Hf2SiN4 in Fd-3m, #227, temperature: 300
functional: Boltzmann equation in PET-MAD, on a structure that the potential relaxed and DFT didn't
average lattice thermal conductivity at 300 K from the Boltzmann transport equation with a machine-learned potential: 24.32 W/m·K
maximum directional lattice thermal conductivity κ_lat at T = 300 K (BTE with MLIP force constants): 24.32 W/m·K
LTC in the most thermally resistive direction at 300 K from the phonon Boltzmann equation with MLIP force constants: 24.32 W/m·K
max/min LTC anisotropy at 300 K (MLIP-BTE): 1.00
direction-averaged LTC in the isotopically pure limit at 300 K (MLP-based phonon BTE): 24.62 W/m·K
mode-averaged relative phonon linewidth ⟨Γ/ω⟩ (MLFF + BTE, 300 K): 1.18 %

Sc-Ga-Al compound ScGaAl2 in P4/mmm, #123
functional: DFT (r2SCAN)
rigidity modulus: 73 GPa
tensile modulus: 173 GPa

Sr-Cu-Be compound SrCu2Be in R-3m, #166, (10-17) slab
functional: DFT (r2SCAN)
surface formation energy: 1.01 J/m2

Nd4NiMn3O12 in P-1
functional: Boltzmann equation in r²SCAN+U
remark: without scattering by spins
ratio of maximum to minimum directional lattice thermal conductivity at 300 K from the Boltzmann transport equation with r2SCAN+U: 1.29
κ_lat along the lowest-conductivity axis (T = 300 K, BTE, r²SCAN+U): 4.87 W/m·K
average κ_lat (r2SCAN+U, 300 K): 5.70 W/m·K

aluminium antimonide in P-421m, #113
functional: r²SCAN+rVV10
mean atomic volume: 30.6 Å³/atom
expt.: AlSb (F-43m): volume 28.86 Å³/atom (diffraction)

CaCu2SnGeTe4 in R3m
functional: r²SCAN+rVV10
mean atomic volume: 26.2 Å³/atom

Nb5Ga2Si in I4/mcm
functional: DFT-PBEsol
rigidity modulus: 112 GPa
tensile modulus: 280 GPa

zirconium osmium iridium antimonide (Zr2OsIrSb2) in P-4m2, #115
functional: r²SCAN, with independent particles
film extinction coefficient at 365 nm: 2.67
n (film, λ = 365 nm): 3.84

Ti-Co compound Ti2Co in Fd-3m, #227
functional: DFT (r2SCAN)
enthalpy of formation: -0.21 eV per atom

PtSnTe2Cl2 in R-3m
functional: HSE06 with spin-orbit coupling where it matters
average electron effective mass: 0.47 m_e

Sn2OIF in P21/m, #11
functional: DFT (r2SCAN)
mean atomic volume: 23.3 Å³/atom

Au-Ga compound AuGa in Pnma, #62
functional: r²SCAN+rVV10
crystal density: 12.70 g cm⁻³
E_compound − E_competing phases: -25 meV per atom
E_coh: 3.64 eV per atom
electronic DOS g(EF): 0.24 per eV per atom

CaNiBN in P4/nmm, #129
functional: DFT (r2SCAN)
rigidity modulus: 81 GPa
tensile modulus: 204 GPa

strontium lanthanum copper oxide (Sr2LaCu3O7) in Pmmm, #47
functional: DFT (r2SCAN)
crystal density: 6.07 g cm⁻³
E_compound − E_competing phases: 29 meV per atom
E_coh: 5.04 eV per atom
electronic DOS g(EF): 0.19 per eV per atom

beryllium boride (Be6B) in R-3, #148
functional: DFT (r2SCAN)
net magnetic moment μ: 0.00 μB per atom

Cu-Sn compound Cu3Sn in Pm-3m, #221
functional: r²SCAN+rVV10
E_compound − E_competing phases: 61 meV per atom
electronic DOS g(EF): 0.27 per eV per atom

Hf-Co-Rh-Bi compound Hf3CoRh2Bi3 in Pnma, #62
functional: DFT (r2SCAN)
maximum magnetic moment on an individual atom: 1.09 μ_B
net magnetization: 0.00 T
spin polarization ratio at the Fermi energy (absolute value): 0.00 %
energetic preference for ferromagnetism over the lowest-lying alternative ordering: -11 meV per magnetic atom

TeSeO4 in Pmc21
functional: r²SCAN+rVV10
crystal density: 5.25 g cm⁻³
E_coh: 3.69 eV per atom
expt.: TeSeO4 (Cc): density 4.927 g/cm³ (X-ray diffraction)

CaAg6Mg2Ge4O12 in C2/m, #12
functional: DFT (r2SCAN)
bulk modulus B0: 124 GPa

HgGaAsCl2 in Fddd, #70
functional: DFT (r2SCAN)
crystal density: 4.98 g cm⁻³
E_compound − E_competing phases: 6 meV per atom
E_coh: 2.57 eV per atom

ScSiSe in P4/nmm, #129
functional: DFT (r2SCAN)
enthalpy of formation: -1.13 eV per atom

titanium vanadium oxide (TiVO3) in R3c, #161
functional: derived from displacements and Berry phases for the dielectric response (r²SCAN+U)
mean infrared-active phonon frequency: 257 cm-1

In4GeS8 in F-43m
functional: r²SCAN+rVV10
enthalpy of formation: -0.57 eV per atom

zinc orthogermanate in Fd-3m, #227, temperature: 300, mass of: Zn, mass: 24.3
functional: Boltzmann equation in PET-MAD, on a structure that the potential relaxed and DFT didn't, with Zn's mass set to 24.3
proportion of lattice thermal conductivity due to intermode tunnelling at 300 K (Boltzmann transport, ML interatomic potential, modified mass for one element): 5.23 %
MLP-BTE ratio of four-phonon to total scattering for heat-conducting modes at T = 300 K, with the mass of one atomic species altered: 5.2 %
mean free path above which phonons carry half of the heat at 300 K (Boltzmann transport equation, machine-learned potential, altered mass for one element): 46.1 nm
lattice thermal conductivity along the a axis at 300 K from the Boltzmann transport equation using a machine learning interatomic potential, with the mass of one element altered: 14.20 W/m·K
κL along b at 300 K (BTE, MLIP, one element's mass modified): 14.20 W/m·K
lattice thermal conductivity along the c axis at 300 K (BTE, machine-learning potential) with the atomic mass of one element changed: 14.20 W/m·K